Calculated properties

trigonal GaInN2 (P3m1, no. 156) by DFT (PBE) -> hole mass (harmonic mean over directions) 0.157 m_e
cubic WBaO3 (Pm-3m, no. 221) by DFT (r2SCAN) -> volume 13.3 Å³ per atom
orthorhombic Zr2PbCaO6 (Pmm2, no. 25) by DFT (PBE) -> hole mass (harmonic mean over directions) 1.162 m_e
Ba4HfZrTi2O12 (Amm2), +2% biaxial strain in the (100) plane by DFT (r2SCAN) -> mean electron mass 0.91 electron masses
HgBa2CoO4 (P4/mmm) by SevenNet-l3i5 (machine-learned potential) (remark: doubtful: it relaxed to a cell whose proportions differ from the given one's by over 8%) -> bulk modulus 62 GPa
rhombohedral Fe3Sm4B6 (R-3m, no. 166) by DFT (PBE) -> energy of formation -0.34 eV per atom
cubic rubidium tin bromide (Pm-3m, no. 221), -1% (111) biaxial strain by DFT (PBE) -> mean electron mass 0.12 electron masses
alpha-beryllium chloride, -1% (100) biaxial strain by GW (G0W0 from PBE) -> computed band gap 9.28 eV
CuPt-ordered InGaAs2 (R3m), +3% biaxial strain in the (0001) plane by DFT (PBE) -> energy relative to the unstrained cell 16.32 meV/atom, mean in-plane stress, positive in tension 3.061 GPa
orthorhombic lithium iron phosphate (Pnma, no. 62), -3% (001) biaxial strain by LDA+U (remark: not the ground state) -> net moment 0.57 μB per atom [measured: unstrained LiFePO4 (orthorhombic olivine, Pnma): saturation moment per atom 0.6286 μB (single crystal, in a saturating field, 5 K, pulsed-field magnetization)]
monoclinic Cu3SnO4 (P2/m, no. 10), pressurized to 1.5 GPa by SCAN -> net moment 0.13 μB per atom
tetragonal NiRu2Si6 (I4/mmm, no. 139) by DFT (r2SCAN) -> density of states within about 0.2 eV of the Fermi level 0.445 states/eV per atom